Simulation summary

r2SCAN gives intermetallic MnPd2 (Pnma, No. 62) a maximum magnetic moment on an individual atom of 4.16 Bohr magnetons, a μ_0M_s of 0.00 T, an absolute DOS spin polarization at EF of 0.0 % and a FM stabilisation energy against the most favourable competing order of -88 meV per magnetic atom. When it is measured, the ordered moment is 4 μB (orthorhombic, powder, for Mn, sample with 32 at% Mn, neutron diffraction).
r²SCAN+U+rVV10 gives the calcium cobalt oxide Ca4CoO5 (R-3m, No. 166) a maximum magnetic moment on an individual atom of 2.64 Bohr magnetons, a μ_0M_s of 0.00 T and a FM stabilisation energy against the most favourable competing order of -23 meV per magnetic atom.
r²SCAN+rVV10 predicts that KFeTe2 (I-4m2) has a maximum magnetic moment on an individual atom of 3.40 Bohr magnetons and a μ_0M_s of 0.00 T.
r²SCAN+U predicts that the copper magnesium nickel oxide CuMg4Ni2O8 (P-1, No. 2) has a maximum magnetic moment on an individual atom of 1.69 Bohr magnetons, a μ_0M_s of 0.00 T and a FM stabilisation energy against the most favourable competing order of -6 meV per magnetic atom.
r2SCAN gives intermetallic EuAgBi (Pnma, No. 62) a maximum magnetic moment on an individual atom of 6.92 Bohr magnetons, a μ_0M_s of 0.97 T, an absolute DOS spin polarization at EF of 97 % and a FM stabilisation energy against the most favourable competing order of 8 meV per magnetic atom.
r²SCAN+U gives the magnesium chromium oxide MgCrO2 (P2/c, No. 13) a maximum magnetic moment on an individual atom of 2.98 Bohr magnetons, a μ_0M_s of 0.00 T and a FM stabilisation energy against the most favourable competing order of -164 meV per magnetic atom.
r2SCAN gives CePt4Al4 (I4/mmm) (remark: the magnetic order is undecided) a maximum magnetic moment on an individual atom of 0.96 Bohr magnetons, a μ_0M_s of 0.09 T, an absolute DOS spin polarization at EF of 14 % and a FM stabilisation energy against the most favourable competing order of 0.0 meV per magnetic atom.
PBE+U gives MnPdCl6 (R-3) a maximum magnetic moment on an individual atom of 4.47 Bohr magnetons, a μ_0M_s of 0.00 T and a FM stabilisation energy against the most favourable competing order of -9 meV per magnetic atom.
r²SCAN+U predicts that chromous phosphate (Cr3(PO4)2) (C2, No. 5) has a maximum magnetic moment on an individual atom of 3.14 Bohr magnetons, a μ_0M_s of 0.32 T and a FM stabilisation energy against the most favourable competing order of -70 meV per magnetic atom.
r2SCAN predicts that the yttrium iron tin germanide YFe6Sn4Ge2 (P6/mmm, No. 191) has a maximum magnetic moment on an individual atom of 2.72 Bohr magnetons, a μ_0M_s of 0.00 T, an absolute DOS spin polarization at EF of 0.0 % and a FM stabilisation energy against the most favourable competing order of -17 meV per magnetic atom.
PBE gives the bismuth ruthenium bromide BiRuBr (P6_3/m, No. 176) a maximum magnetic moment on an individual atom of 0.31 Bohr magnetons, a μ_0M_s of 0.05 T, an absolute DOS spin polarization at EF of 9 % and a FM stabilisation energy against the most favourable competing order of 1 meV per magnetic atom.
r2SCAN gives EuBiSe2F (P4/nmm, No. 129) a maximum magnetic moment on an individual atom of 6.61 Bohr magnetons, a μ_0M_s of 0.65 T, an absolute DOS spin polarization at EF of 81 % and a FM stabilisation energy against the most favourable competing order of 0.0 meV per magnetic atom.
r²SCAN+U predicts that CsNiF4 (I41/a) has a maximum magnetic moment on an individual atom of 2.10 Bohr magnetons, a μ_0M_s of 0.28 T and a FM stabilisation energy against the most favourable competing order of 0.0 meV per magnetic atom.
r2SCAN predicts that MnGeTe2 (R-3m, No. 166) has a maximum magnetic moment on an individual atom of 4.42 Bohr magnetons, a μ_0M_s of 0.00 T and a FM stabilisation energy against the most favourable competing order of -30 meV per magnetic atom.
r2SCAN gives intermetallic Ni5Be3 (P4/mmm, No. 123) a maximum magnetic moment on an individual atom of 0.34 Bohr magnetons, a μ_0M_s of 0.08 T, an absolute DOS spin polarization at EF of 39 % and a FM stabilisation energy against the most favourable competing order of 8.1 meV per magnetic atom.
r²SCAN+U gives the iron rhenium oxide FeRe3O12 (I4_132, No. 214) (remark: the magnetic order is undecided) a maximum magnetic moment on an individual atom of 4.06 Bohr magnetons, a μ_0M_s of 0.00 T and a FM stabilisation energy against the most favourable competing order of 0.0 meV per magnetic atom.
r2SCAN gives intermetallic Zr2WCo3 (R-3m, No. 166) a maximum magnetic moment on an individual atom of 1.33 Bohr magnetons, a μ_0M_s of 0.00 T, an absolute DOS spin polarization at EF of 0.0 % and a FM stabilisation energy against the most favourable competing order of -26.1 meV per magnetic atom.
r²SCAN+rVV10 predicts that KMn2AsTe (I4mm) has a maximum magnetic moment on an individual atom of 4.02 Bohr magnetons, a μ_0M_s of 0.00 T and a FM stabilisation energy against the most favourable competing order of -402 meV per magnetic atom.
r2SCAN predicts that TaIr3B (Pm-3m) has a maximum magnetic moment on an individual atom of 0.37 Bohr magnetons, a μ_0M_s of 0.00 T, an absolute DOS spin polarization at EF of 0.0 % and a FM stabilisation energy against the most favourable competing order of -4 meV per magnetic atom.
PBE predicts that manganese(II) antimonate (MnSb2O6) (P-31m, No. 162) has a maximum magnetic moment on an individual atom of 4.24 Bohr magnetons, a μ_0M_s of 0.00 T and a FM stabilisation energy against the most favourable competing order of -13 meV per magnetic atom. Experiment gives it a saturation moment per atom of 0.5444 μB (powder, in a saturating field, 2.4 K, pulsed-field magnetisation up to 25 T). Experiment gives MnSb2O6 (P321) an ordered moment of 4.12 μB (for Mn, 6 K, neutron powder diffraction).
r2SCAN gives ZrFe4P2H (P-4n2, No. 118) a maximum magnetic moment on an individual atom of 1.99 Bohr magnetons, a μ_0M_s of 1.10 T, an absolute DOS spin polarization at EF of 28 % and a FM stabilisation energy against the most favourable competing order of 23.4 meV per magnetic atom.
r2SCAN predicts that the chromium ruthenium oxide CrRuO4 (I4_1md, No. 109) has a maximum magnetic moment on an individual atom of 2.04 Bohr magnetons, a μ_0M_s of 0.43 T, an absolute DOS spin polarization at EF of 56 % and a FM stabilisation energy against the most favourable competing order of -29.7 meV per magnetic atom.
r²SCAN+U predicts that Cd2MnO3 (P31m) has a maximum magnetic moment on an individual atom of 4.03 Bohr magnetons, a μ_0M_s of 0.00 T and a FM stabilisation energy against the most favourable competing order of -33 meV per magnetic atom.
r2SCAN gives intermetallic MnRhIr (P4/mmm, No. 123) a maximum magnetic moment on an individual atom of 3.52 Bohr magnetons, a μ_0M_s of 0.00 T, an absolute DOS spin polarization at EF of 0.0 % and a FM stabilisation energy against the most favourable competing order of -384 meV per magnetic atom.